Benchmark for brucite Mg(OH)2

C44. Calculations give 27.6 GPa with DFT-r2SCAN, 37 GPa with DFT (LDA), 26.7 GPa with MS2, 11.5 GPa with BLYP, 28.9 GPa with HSEsol, 27.7 GPa with DFT-PBEsol, 32.1 GPa with HSE06+D3, 19.4 GPa with vdW-DF2, 31.9 GPa with r2SCAN+rVV10, 22 GPa with AM05, 29.17 GPa with PBE+D3(BJ), 22 GPa with PBE0, 18.4 GPa with DFT-PBE and 33.5 GPa with revPBE+D3. Experiment gives 21.7 GPa (brucite, trigonal, single crystal, 300 K, Brillouin scattering).

C12. Calculations give 42.3 GPa with DFT-PBE, 48.4 GPa with DFT-r2SCAN, 38.4 GPa with BLYP, 47.3 GPa with DFT-PBEsol, 50.5 GPa with r2SCAN0, 54.4 GPa with DFT (LDA), 44.4 GPa with rev-vdW-DF2, 45.8 GPa with revTPSS, 37.7 GPa with BEEF-vdW, 48.2 GPa with MS2, 50.39 GPa with r2SCAN+rVV10, 46.8 GPa with PBE0, 50.1 GPa with r2SCAN+D3 and 46.1 GPa with PBE+D3. Measurements give 44.4 GPa (brucite (CdI2-type, trigonal), single crystal, 300 K, Brillouin spectroscopy).

C33. Calculations give 70.8 GPa with HSEsol, 74.4 GPa with PBE+D3, 66 GPa with vdW-DF-cx, 25 GPa with B3LYP, 65.3 GPa with optB86b-vdW, 96.66 GPa with MACE-MPA-0+D3(BJ) (machine-learned potential), 63.8 GPa with DFT-r2SCAN, 73.6 GPa with DFT-PBEsol, 16.8 GPa with BLYP, 69.3 GPa with vdW-DF3-opt2, 111 GPa with DFT (LDA), 63 GPa with rev-vdW-DF2, 73.5 GPa with r2SCAN+D4 and 35.4 GPa with DFT-PBE. Experiment gives 46.3 GPa (brucite, trigonal, single crystal, 300 K, Brillouin scattering).